r²SCAN gives Pd6Ca2B [P4/mmm] an average volume of calcium atoms by Bader partitioning of 11.8 Å3, an average volume of palladium atoms by Bader partitioning of 19.1 Å3 and an average volume of boron atoms by Bader partitioning of 6.7 Å3. r2SCAN+rVV10 gives C14H18O6 [P-1] a me* at 7° from [1−1−1] of 2.9 m_e, a me* at 21° from [1−11] of 5.1 m_e and a me* at 17° from [110] of 10 m_e. r²SCAN predicts that FePd2Ag [P4/mmm] has a K0 of 150 GPa. r²SCAN predicts that Zn3Au3Y [R-3] has a volume-normalized absorption cross section of a small nanosphere in water (400–700 nm) of 14 μm²/μm³ and a volume-normalized absorption cross section of a small nanosphere in water (700–1350 nm) of 4.1 μm²/μm³. r²SCAN predicts that Ga2PtZr2 [C2/m] has a lightness (L*) of 76, a CIE a* of 0.00, a b* of 5 and a C* (CIELAB color) of 5. r2SCAN+U predicts that PbFeSe2O8 [C2/m] has an occupation n_6s per Pb atom of 1.9, a centre of gravity of the occupied Pb 6s states with respect to the top of the valence band of -6.63 eV, an occupation n_6p per Pb atom of 0.8, a centre of gravity of the occupied Pb 6p states with respect to the top of the valence band of -5.11 eV, an occupation n_3d per Fe atom of 6.1 and a centre of gravity of the occupied Fe 3d states with respect to the top of the valence band of -3.24 eV. r²SCAN predicts that ThOS [P4/nmm] has a non-SOC r2SCAN band gap of 1.53 eV. Experiment gives it a band gap of 2.22 eV (single crystal, single-crystal optical absorption). r2SCAN+U shifted to the HSE06 gap gives MnTbO4 [I41/amd] a refractive index extrapolated to infinite wavelength of 2.09, an optical dielectric constant of 4.39, an index of refraction at 589 nm of 2.17, a long-wavelength refractive-index anisotropy of 0.203, a birefringence at a wavelength of 589 nm of 0.232 and an Abbe number Vd of 17. HSE06 predicts that K2Na2Sb2F10·3H2O [Cmcm] has a calculated electronic band gap of 6.06 eV. r²SCAN gives Ag5PTe2S4 [Amm2] a DOS at EF of 0.047 per eV per atom. r²SCAN gives Zn5Ir5La2 [Pmmm] an elastic constant C44 of 58.7 GPa, an elastic constant C55 of 53.7 GPa and an elastic constant C66 of 78.3 GPa. r²SCAN predicts that In4PtSr [Cmcm] has a ρλ product along the least favorable axis of 25.1 ×10⁻¹⁶ Ω m². r²SCAN gives HfZrC [P3m1] a DOS at EF of 0.53 per eV per atom. r²SCAN gives Sn4AuNi3Y2 [P-4m2] a volume-normalized absorption cross section of a small nanosphere in water (400–700 nm) of 17 μm²/μm³ and a volume-normalized absorption cross section of a small nanosphere in water (700–1350 nm) of 7.4 μm²/μm³. r²SCAN gives SnCu3Cs2F12 [R-3m] a cell volume per atom of 16.5 Å^3/atom. r²SCAN predicts that IrBiY2O8 [Cmmm] has an electron effective mass along [100] of 5.0 m_e, an electron effective mass along b of 7.1 m_e and an electron effective mass me* along the c direction of 11 m_e.